First-principles data

HSE run on antiperovskite GaNi₃N finished: calculated E_gap = 0.0 eV
r2SCAN+U run on Ni3MnO4 (I4/mmm) finished: volumetric mass density = 6.38 g/cm^3, decomposition energy (negative if stable) = 25 meV/atom
r²SCAN run on Ni₂Co₂Zr₆NaAs₇ (P6̄m2) finished: formation energy = -0.9 eV/atom
r2SCAN+rVV10 run on Tm₂BaTe₄ (Pnma) finished: K0 = 46 GPa
r2SCAN+U run on NiK₂O₂ (I4/mmm) finished: total magnetic moment per atom = 0.0 μB per atom
r²SCAN run on KC₂As (Cmcm) finished: volumetric mass density = 2.81 g/cm^3, decomposition energy (negative if stable) = 24 meV/atom, cohesive energy per atom = 5.01 eV/atom, DOS at the Fermi level = 0.20 per eV per atom
r²SCAN run on ThY₃N₃F₂ (R3m) finished: shear elastic modulus = 80 GPa, elastic modulus (E) = 200 GPa
r²SCAN run on Hf6N7 (P-3m1) finished: calculated E_gap = 0.0 eV
r²SCAN run on CuPt₆Ge (Fm3̄m) finished: formation energy = -0.2 eV/atom
r2SCAN+rVV10 run on RuTh₃BaS₃ (P4/mmm) finished: decomposition energy (negative if stable) = 136 meV/atom
a Pourbaix diagram (r2SCAN+rVV10, with tabulated energies of ions and oxides) run on pyrochlore lanthanum cerate, pH: 7 finished: thermodynamic driving force for aqueous decomposition at pH 7 and a potential of 1.23 V = 0.22 eV/atom, dissolved plus gaseous atom fraction on an O- and H-free basis (pH = 7, E = 1.23 V) = 50 %, Pilling–Bedworth ratio for the O-containing solids formed at pH 7 and 1.23 V = 0.5
r²SCAN run on Ga₂CaTe₄ (I4̄), (101) face finished: surface energy γ = 0.3 J/m²
r²SCAN run on Al₃CuLi₂Ge₆N₁₂ (Pc), (120) face (remark: may be polar) finished: surface energy γ = 2.0 J/m²
r²SCAN run on Hf₁₂Si₁₃ (P2/m) finished: total magnetic moment per atom = 0.0 μB per atom
r²SCAN run on Os₅TaTi₃Ge (P2₁/m), (103) face finished: E_vac − EF = 4.7 eV
r²SCAN run on Pd₃B (C2/m) finished: volumetric mass density = 10.31 g/cm^3, decomposition energy (negative if stable) = 20 meV/atom, cohesive energy per atom = 4.87 eV/atom, DOS at the Fermi level = 0.33 per eV per atom; vs observed: Pd3B (Pnma): density = 10.925 g/cm³ (X-ray)
GGA-PBEsol run on SnPbHf₅B₈ (P3m1) finished: total magnetic moment per atom = 0.0 μB per atom
HSE run on G-type lanthanum disilicate finished: calculated Eg (direct) = 6.94 eV
r²SCAN run on tetragonal dimanganese boride finished: largest atomic magnetic moment = 2.62 μB, Js = 0.03 T, absolute value of the spin polarization at EF = 39 %, min(E_non-FM) − EFM = -277 meV per magnetic atom
HSE run on Dy₂Ca₃O₆ (C2/m) (remark: 4f levels left out) finished: calculated E_gap = 5.6 eV
r²SCAN run on AlSc₂N (P6₃/mmc) finished: volumetric mass density = 3.38 g/cm^3, cohesive energy per atom = 5.28 eV/atom, DOS at the Fermi level = 0.423 per eV per atom
r2SCAN+rVV10 run on ordered In₀.₅Ga₀.₂₅Al₀.₂₅P (P222₁) finished: formation energy = -0.5 eV/atom
r²SCAN run on Mo3Si5 (P4/mmm) finished: current spin polarization P (majority minus minority) = 0.00 %, lowest intraband plasma frequency over all polarization directions = 3.27 eV, free-carrier plasma frequency along the direction where it is highest = 4.82 eV, resistivity scaling figure of merit ρ0 × λ = 13.7 10⁻¹⁶ Ω m², product of bulk resistivity and mean free path along the most favourable axis = 10.9 10⁻¹⁶ Ω m², resistivity × electron MFP, worst axis = 28.8 10⁻¹⁶ Ω m²
r2SCAN+rVV10 run on Cs₂Mg₂NH₂Br₅ (Amm2) finished: total magnetic moment per atom = 0.0 μB per atom